## LaRh2GaGe (I4mm), Al substituting for Ga, 1 in 5
SOGGA results
electronic density of states near the Fermi level (within about 0.4 eV): 0.508 states/eV per atom

## TiCu4 (I4/m), (100) surface, 11.6 Å film
DFT-PBEsol results
surface formation energy: 2.37 J/m2

## Pt₂Cu, (0001)-oriented film, ~13 Å thick, outermost Pt replaced by Ni
LDA (VWN) results
remark: doubtful
magnetic moment per atom: 0.23 Bohr magnetons per atom

## HfTi₄C₂N₃ (110) (I4mm), film 6.5 angstroms in thickness
DFT-PBEsol results
electron work function: 3.21 eV

## CsAuTe₂Se (001) (C2/c), film 11.4 angstroms in thickness
DFT-HSE06 results
mean NN distance: 2.806 Å
film thickness measured between the outermost atomic centers: 11.10 Å
minimum distance between any two atoms: 2.558 Å

## AgBO2 (I-42d), (110) surface, 14.8 Å film
DFT-PBEsol results
CBM depth below vacuum: 4.50 eV

## GaAl₅ (P6̄m2)
DFT-PBEsol results
cell length a: 2.852 Å
lattice parameter c: 14.06 Å
ρ: 3.433 g/cc
mean NN distance: 2.852 Å
minimum distance between any two atoms: 2.852 Å

## Pt₂Al₃ (P3̄m1), substitutional scandium impurity at the aluminum site (6-fold site), substitution level 1/18
r²SCAN+SOC results
electronic density of states near the Fermi level (within about 0.4 eV): 0.202 states/eV per atom

## Ga₇P₂As₂Sb₃ (P1), substitutional aluminum impurity at the gallium site (next to 4 Sb), substitution level 1/14
DFT (LDA) results
remark: doubtful: it includes the strain energy of another functional's geometry
energy of substitution: 0.02 eV

## KLaTi₂O₆ (Imm2), substitutional calcium impurity at the lanthanum site, substitution level 1/4
DFT-r2SCAN results
calculated maximum bandgap in the neighbourhood of the Fermi energy: 2.417 eV
calculated gap between the highest occupied and lowest unoccupied levels: 0.000 eV

## LaCuS₂ (P2₁/c), substitutional arsenic impurity at the sulfur site (3-fold site), substitution level 1/16
MACE-MPA-0+D3(BJ) (machine-learned potential) results
energy of substitution: 1.68 eV

## FeIr2Ni8 (C2/m), (110) surface, 10.3 Å film
vdW-DF results
electronic density of states near the Fermi level (within about 0.2 eV): 1.451 states/eV per atom
spin polarization near the Fermi level: -28.18 %
max. atomic spin moment ms: 2.868 μB

## MgTaPt₂ (110) (P4/mmm), film 6.1 angstroms in thickness
rev-vdW-DF2 results
electron work function: 4.64 eV

## Pt₂Cu₃Al₂ (112̄0) (R3m), film 6.9 angstroms in thickness
PET-OMAD-S (machine-learned potential) results
surface formation energy: 1.70 J/m2

## Cd₂Zn₄S₂TeSe₃ (C2)
DFT-PBEsol results
formation energy from the elements: -0.47 eV per atom

## Ga₂AlPAs₂ (P3m1), neutral gallium vacancy (site 1 of 4), 48 atoms per supercell, pure elements as reference
PET-OMat-S (machine-learned potential) results
formation enthalpy: 3.19 eV

## Hf₄NbC₅ (R3̄m), substitutional boron impurity at the carbon site (site 3 of 3), substitution level 1/20
DFT-r2SCAN results
electronic density of states near the Fermi level (within about 0.4 eV): 0.189 states/eV per atom

## LaAu₂AgAl₂ (101̄0) (P3̄m1), film 11.5 angstroms in thickness
DFT-HSE06 results
electronic density of states near the Fermi level (within about 0.2 eV): 0.470 states/eV per atom

## BaSe₂O₅ (C2/c)
HSE06+D3(BJ) results
calculated maximum bandgap in the neighbourhood of the Fermi energy: 4.361 eV
calculated gap between the highest occupied and lowest unoccupied levels: 4.361 eV

## rock salt GaTe (110) (Fm3̄m), film 6.1 angstroms in thickness
DFT-r2SCAN results
calculated energy band gap: 0.00 eV
experimental value: bulk GaTe (layered, C2/m): band gap = 1.8 eV (0 K)

## Sr2SnSb2 (P4/mbm), (100) surface, 8.2 Å film
DFT (LDA) results
electronic density of states near the Fermi level (within about 0.2 eV): 0.534 states/eV per atom

## Rb3TaSe3Te (Cmc21)
DFT-HSE06 results
ρ: 4.255 g/cc
mean NN distance: 2.818 Å
cell length a: 10.87 Å
cell parameter along the b axis: 13.12 Å
lattice parameter c: 8.774 Å
average bond length from Ta to its 4 closest atoms: 2.455 Å

## Mn₃N₂ (P4/mmm)
DFT-r2SCAN results
electronic density of states near the Fermi level (within about 0.4 eV): 0.317 states/eV per atom
max. atomic spin moment ms: 3.517 μB
experimental value: Mn3N2 (I4/mmm): ordered moment = 3.4 μB (for Mn, 11 K, neutron powder diffraction)

## Ag₂In₅ (I4/mmm), substitutional aluminum impurity at the indium site (site 2 of 3), substitution level 1/25
DFT (LDA) results
remark: doubtful: it includes the strain energy of another functional's geometry
energy of substitution: 0.16 eV